First-principles data

K2LiBiCl6 (P4/mmm) was studied in DFT-PBE, where its atomic volume equals 31.8 A^3/atom.
Within DFT-PBE, Mg₅ZnO₆ (#157) (+1.5% shear strain between [11-20] and [0001]) is found to have a harmonic average of the effective mass of holes over crystal directions of 1.142 m_0, an energy difference ΔE with respect to the unstrained lattice of 0.449 meV per atom and a σ_shear of 0.781 GPa.
lonsdaleite (C) (#194) was studied in DFT-PBEsol, where its average electron effective mass equals 0.37 m_0. Experimentally, C (diamond, Fd-3m) has an electron mass of 0.386 m_e (single crystal, conductivity, time-resolved cyclotron resonance).
Pt₈Ge₃Si₅ (#6) (+2% uniaxial strain along [100], other dimensions held) was studied in DFT-PBE, where its density of electronic states g(E) within roughly 0.4 eV on either side of the Fermi level equals 0.292 states/eV per atom, its energy difference ΔE with respect to the unstrained lattice equals 4.674 meV per atom and its stress along the uniaxial loading direction (positive for tension) equals 4.232 GPa.
SnSSe (#164) (-0.8% biaxial strain in the (0001) plane) was studied in PBE0@PBE, where its calculated band-gap energy equals 2.09 eV. As measured, SnSSe (alloy, P-3m1) has a band gap of 1.59 eV (nanostructure, diffuse reflectance).
Within DFT-PBE, a 2D sheet of TlI (+1% biaxial strain in its plane) is found to have a lowest zone-center optical phonon frequency (negative if imaginary) of 19.41 cm-1.
zinc-blende AlAs (F-43m) (-1.5% biaxial strain in the (001) plane) was studied in PET-OMat-S+D3(BJ) (machine-learned potential), where its atomic volume equals 22.4 A^3/atom. Experiment gives unstrained AlAs (F-43m) a volume of 22.67 Å³/atom (diffraction).
In3AlN4 (Pm) was studied in mBJ, where its harmonic average of the effective mass of holes over crystal directions equals 0.487 m_0.
Within DFT-r2SCAN, Rb₂OsCl₃Br₃ (#42) (remark: doubtful: it includes the strain energy of another functional's geometry) is found to have a formation enthalpy of -1.32 eV per atom.
ScCrO3 (R3c) (spins alternating (0001) planes) was studied in PBE+U, where its magnetic moment per atom equals 0.00 Bohr magnetons per atom.
Within DFT-PBEsol, Si (Ia-3) (remark: doubtful: it includes the strain energy of another functional's geometry) is found to have an energy relative to the lonsdaleite phase of 110.6 meV per atom.
LuTaO4 (P-4m2) was studied in DFT-PBE, where its atomic volume equals 11.5 A^3/atom. In experiments on LuTaO4 (P2/c), the volume is 11.92 Å³/atom (diffraction).
Within DFT-PBEsol, SrIn₂Ag (#123) is found to have an elastic-constant Debye temperature T_D of 190.6 K.
WMoN₂ (#187) (+2% biaxial strain in the (0001) plane, other dimensions held) was studied in DFT-PBE, where its mean NN distance equals 2.206 Å, its minimum first-shell distance around W equals 2.187 Å and its longest W bond length in the first coordination shell equals 2.187 Å.
Within DFT (LDA), a 2D sheet of CuNiO₄ is found to have a density of electronic states g(E) within roughly 0.2 eV on either side of the Fermi level of 0.658 states/eV per atom and a largest local spin magnetic moment μ_spin of 0.000 μ_B.
HfPtSi (F-43m) was studied in DFT (LDA), where its average electron effective mass equals 1.04 m_0.
Within DFT-r2SCAN, HfNb4C2N3 (R3m) (at 16 GPa) is found to have a density of electronic states g(E) within roughly 0.2 eV on either side of the Fermi level of 0.298 states/eV per atom.
LaGeNO₂ (#24) was studied in SevenNet-l3i5 (machine-learned potential), where its formation enthalpy equals -1.81 eV per atom.
Within DFT-PBE, a 2D sheet of SnPt₂Se₆ (+1% biaxial strain in its plane) is found to have a conduction band minimum below the vacuum level of 4.51 eV.
Within DFT-PBEsol, HfSn₃O₈ (#111) is found to have a lowest zone-center optical phonon frequency (negative if imaginary) of -149.1 cm-1, a mean high-frequency relative permittivity of 5.264 and a direction-averaged n(0) of 2.294.
Within DFT-PBE, Fe2STe (P-6m2) is found to have an atomic volume of 16.7 A^3/atom.
Within optB88-vdW, face-centered cubic Au is found to have a density of electronic states g(E) within roughly 0.2 eV on either side of the Fermi level of 0.280 states/eV per atom, an average band velocity magnitude at E_F of 13.82 10⁵ m/s, a Hill-averaged shear modulus G_H of 33.59 GPa, a VRH Young's modulus of 94.57 GPa, an elastic stiffness constant C11 of 191.5 GPa and an elastic stiffness constant C12 of 160.8 GPa. Experimentally, Au (Fm-3m) has a shear modulus of 27 GPa (approximate value), a Young's modulus of 80 GPa, a C11 of 186 GPa (fcc) and a C12 of 157 GPa (fcc).
AuMn₂FeO₄ (#47) was studied in DFT (LDA), where its atomic volume equals 10.4 A^3/atom.
SiSn2GeO8 (Cmm2) was studied in SevenNet-0 (machine-learned potential), where its formation enthalpy equals -1.85 eV per atom.
WGeSi (I4mm) was studied in PET-OMat-S (machine-learned potential), where its Hill-averaged shear modulus G_H equals 139.0 GPa, its VRH Young's modulus equals 335.1 GPa, its elastic stiffness constant C11 equals 328.0 GPa, its elastic stiffness constant C12 equals 137.4 GPa, its elastic stiffness constant C13 equals 91.40 GPa and its elastic stiffness constant C33 equals 410.2 GPa.
Within PBE+U, Sr3InCrO6 (R-3c) is found to have a magnetic moment per atom of 0.00 Bohr magnetons per atom.
MnIn2O4 (Fd-3m) (-0.75% biaxial strain in the (001) plane) was studied in AM05+U, where its calculated minimum direct band gap equals 1.065 eV.
A 2D sheet of LiCuBr₂ (+1% uniaxial strain in its plane, at right angles to a shortest lattice vector) was studied in HSE06+D3(BJ), where its calculated minimum direct band gap equals 4.044 eV.
Mo₃InTe₃ (#176) was studied in DFT-PBE (remark: without LO-TO splitting), where its maximum zone-center phonon frequency (no LO-TO splitting) equals 268 cm-1.
InGa₅N₆ (#156) was studied in TPSS, where its harmonic average of the effective mass of holes over crystal directions equals 0.468 m_0.
CdZn₃S₂Te₂ (#115) (+0.8% biaxial strain in the (001) plane) was studied in DFT (LDA), where its atomic volume equals 24.5 A^3/atom.
InBi2FeO6 (R3) was studied in DFT-PBEsol, where its atomic volume equals 13.4 A^3/atom.